When KNbO3 (P4mm) is measured, the volume is 12.98 Å³/atom (diffraction). At the DFT (r2SCAN) level, rhombohedral potassium niobium oxide shows a volume of 13 Å³/atom.
According to DFT (PBE), Ti2Rh3Co3 (P-4m2, #115) (+1% biaxial strain in the (001) plane) has a lattice parameter a of 3.755 angstrom, a c-axis lattice parameter of 7.395 angstrom, a calculated density of 9.255 g/cm³, an average nearest-neighbor distance of 2.605 angstrom, a minimum distance from Ti to its nearest neighbors of 2.588 angstrom and a distance from titanium to the furthest atom in its first coordination sphere of 2.683 angstrom.
As measured, ZrAg (P4/nmm) has a volume of 19.85 Å³/atom (diffraction). According to DFT-LDA, B11 ZrAg (P4/nmm, #129) has a volume of 19 Å³/atom.
According to PET-OMAD-S+D3(BJ) (machine-learned potential), BaNa2S2 (P-3m1, #164) has a formation energy from the elements of -1.6 eV per atom.
At the DFT (r2SCAN) level, BeAl2P2S (P-6m2) (on the lattice of BeSc2P2S) shows an average nearest-neighbor distance of 2.347 angstrom and an average distance from the Al site to its 6 nearest neighbors of 2.670 angstrom.
At the rev-vdW-DF2 level, Ge2BiSbSe5 (R3m, #160) shows a volume of 26 Å³/atom.
At the DFT (PBE) level, TiNb (Cmmm) (+3% biaxial strain in the (010) plane) shows a distance from titanium to the furthest atom in its first coordination sphere of 2.922 angstrom and a strain along the (010) plane normal of -3.553 %.
At the DFT-LDA level, rock-salt InSb (Fm-3m) (+1% biaxial strain in the (001) plane) shows a mean density of states in a window of roughly ±0.2 eV centred on EF of 0.599 states/eV per atom, a mean carrier speed at the Fermi energy of 10.37 10⁵ m/s, a total energy per atom referenced to zero strain of 1.655 meV/atom and a mean in-plane normal stress in the tension-positive convention of 1.289 GPa.